DFT results

We ran r2SCAN on HfCuGe<sub>2</sub> in P4/nmm, no. 129 and found that its lattice parameter a is 3.768 Å, its cell length c is 9.089 Å, its theoretical density is 9.969 g/cm3, its average nearest-neighbor distance ⟨d<sub>NN</sub>⟩ is 2.592 Å and its shortest interatomic distance d<sub>min</sub> is 2.461 Å.
When indium incorporated on the mercury sublattice (site 1 of 2) in Hg<sub>2</sub>GeTe<sub>4</sub> in I-4, no. 82 (1 in 10) is calculated with r2SCAN, the lattice parameter a is 6.197 Å, the cell length c is 12.30 Å, the average bond length at the dopant site (4 nearest neighbors) is 2.860 Å and the volume change per atom is 0.476 %.
When Ti<sub>5</sub>Si<sub>3</sub>O in P6<sub>3</sub>/mcm, no. 193 is calculated with r2SCAN, the lattice parameter a is 7.407 Å and the cell length c is 5.122 Å.
When Zr substituting for Ti in B19 TiPd in Pmma (1 in 16) is calculated with r2SCAN, the lattice parameter a is 4.580 Å, the b lattice parameter is 2.787 Å, the cell length c is 4.895 Å, the average bond length at the dopant site (12 nearest neighbors) is 2.875 Å and the volume change per atom is 1.214 %.
We ran r2SCAN on ordered InP<sub>0.25</sub>As<sub>0.5</sub>Sb<sub>0.25</sub> in I-42m, no. 121 and found that its lattice parameter a is 6.174 Å, its cell length c is 12.30 Å, its theoretical density is 5.397 g/cm3, its average nearest-neighbor distance ⟨d<sub>NN</sub>⟩ is 2.621 Å and its shortest interatomic distance d<sub>min</sub> is 2.570 Å.
When Cu substituting for Pd (12-fold site) in Pd5InGe in P4/mmm (1 in 20) is calculated with r2SCAN, the lattice parameter a is 4.023 Å, the cell length c is 6.928 Å, the average bond length at the dopant site (12 nearest neighbors) is 2.813 Å and the volume change per atom is -0.568 %.
In experiments on BaPbO3 (Imma), a = 6.007, b = 8.476, c = 6.063 Å (diffraction, on the paper's own axes). We ran r2SCAN on orthorhombic perovskite BaPbO<sub>3</sub> and found that its lattice parameter a is 6.046 Å, its b lattice parameter is 8.537 Å and its cell length c is 6.118 Å.
We ran r2SCAN on W<sub>3</sub>Te<sub>4</sub> in R-3, no. 148 and found that its lattice parameter a is 10.41 Å, its cell length c is 11.88 Å, its theoretical density is 9.485 g/cm3, its average nearest-neighbor distance ⟨d<sub>NN</sub>⟩ is 2.721 Å and its shortest interatomic distance d<sub>min</sub> is 2.669 Å.
When niobium incorporated on the tungsten sublattice in Ra<sub>2</sub>ScWO<sub>6</sub> in Fm-3m, no. 225 (1 in 4) is calculated with r2SCAN, the lattice parameter a is 8.298 Å, the average bond length at the dopant site (6 nearest neighbors) is 2.024 Å and the volume change per atom is 0.494 %.
When tellurium incorporated on the selenium sublattice (next to 3 Mo) in ordered W<sub>0.25</sub>Mo<sub>0.75</sub>SSe in Pmm2, no. 25 (1 in 8) is calculated with r2SCAN+rVV10, the lattice parameter a is 3.249 Å, the b lattice parameter is 12.97 Å, the cell length c is 5.621 Å, the average bond length at the dopant site (3 nearest neighbors) is 2.696 Å and the volume change per atom is 1.846 %.
We ran PBEsol on TaFeIrAl in I-4m2 and found that its lattice parameter a is 4.288 Å and its cell length c is 6.079 Å.
When NbAu in Cmme, no. 67 is calculated with r2SCAN, the lattice parameter a is 3.733 Å, the b lattice parameter is 4.272 Å, the cell length c is 8.858 Å, the theoretical density is 13.63 g/cm3, the average nearest-neighbor distance ⟨d<sub>NN</sub>⟩ is 2.837 Å and the shortest interatomic distance d<sub>min</sub> is 2.837 Å.